{"compound": "cubic perovskite PbSnO3", "system": "-1% uniaxial deformation along [001]", "method": "DFT (PBEsol)", "remark": "doubtful", "mh* (harmonic average over directions) [m₀]": 1.408}
{"compound": "hexagonal Na3Gd3IrAs4", "space_group": "P6_3mc", "method": "PBE+U", "calculated E_CBM − E_VBM over the mesh k-points only (may exceed the true Eg, taken as 0 if below 0.1 eV) [eV]": 0.00}
{"compound": "rhombohedral LiScF4", "space_group": "R-3m", "system": "sheared by +3% between the [0001] and [1-100] axes", "method": "DFT (PBE)", "calculated band gap Eg [eV]": 5.9}
{"compound": "monoclinic AlPO4", "space_group": "P2_1", "system": "biaxial ε∥ = +1.5%, (010) plane", "method": "DFT (PBE)", "first-shell Al bond distance (max.) [Å]": 1.758, "(010) out-of-plane strain [%]": -0.016}
{"compound": "rock-salt CaSe", "space_group": "Fm-3m", "method": "GW (G0W0@PBE)", "calculated direct gap Eg,dir [eV]": 4.593, "lab value": "smallest direct gap 4.9 eV (at an unstated temperature)"}
{"compound": "monoclinic YSc6InN8", "space_group": "C2/m", "method": "SevenNet-0 (machine-learned potential)", "Hill-averaged shear modulus GH [GPa]": 100.8, "Hill Young's modulus EH [GPa]": 257.7}
{"compound": "cubic SnS2", "space_group": "Fd-3m", "method": "HSE06@PBE", "calculated band gap Eg [eV]": 1.9, "lab value": "SnS2 (CdI2 type, P-3m1): band gap 2.21 eV (indirect, optical absorption)"}
{"compound": "monoclinic Ti6CN5", "space_group": "C2/m", "system": "biaxial ε∥ = +2%, (100) plane", "method": "GFN1-xTB (tight binding)", "cell volume per atom [Å3/atom]": 10}
{"compound": "1T-VTe2", "system": "+2% uniaxial deformation along [0001]", "method": "r2SCAN+rVV10", "density of states within about 0.2 eV of the Fermi energy [states/eV per atom]": 0.631, "average vF [10⁵ m/s]": 2.624, "electron spin polarization in an energy window around EF [%]": 70.92, "highest spin moment of any atom [μ_B]": 1.513}
{"compound": "orthorhombic PdS2", "space_group": "Pbca", "system": "biaxial ε∥ = -1.6%, (001) plane", "method": "PBE+D3(BJ)", "cell volume per atom [Å3/atom]": 18, "lab value": "unstrained PdS2 (Pbca): volume 18.99 Å³/atom (diffraction)"}
{"compound": "tetragonal ordered Ca0.5Ba0.5HfO3", "space_group": "P4/mmm", "method": "SevenNet-l3i5+D3(BJ) (machine-learned potential)", "bulk modulus K [GPa]": 167}
{"compound": "YSc2AlN4", "space_group": "Cm", "system": "+0.75% biaxial strain in the (100) plane", "method": "DFT (PBEsol)", "cell volume per atom [Å3/atom]": 12}
{"compound": "monoclinic AuInCl4", "space_group": "C2/m", "method": "HSE06 hybrid DFT", "calculated band gap Eg [eV]": 2.2}
{"compound": "orthorhombic ZrAlB4", "space_group": "Pmmm", "system": "+2% (001) biaxial strain, out-of-plane dimension fixed", "method": "DFT-LDA", "density of states within about 0.2 eV of the Fermi energy [states/eV per atom]": 0.168, "E_strained − E_unstrained [meV atom⁻¹]": 12.14, "mean in-plane stress σ∥ (positive = tensile) [GPa]": 10.21}
{"compound": "orthorhombic Hf3CN2", "space_group": "Fmmm", "method": "r2SCAN meta-GGA", "a [Å]": 4.557, "lattice parameter b [Å]": 4.559, "lattice parameter c [Å]": 13.74, "density [g/cm3]": 13.39, "nearest-neighbor distance averaged over all atoms [Å]": 2.264}
{"compound": "gamma-LiAlO2", "system": "biaxial ε∥ = +1%, (001) plane", "method": "DFT (PBEsol)", "cell volume per atom [Å3/atom]": 11, "lab value": "unstrained LiAlO2 (P41212): volume 10.52 Å³/atom (diffraction)"}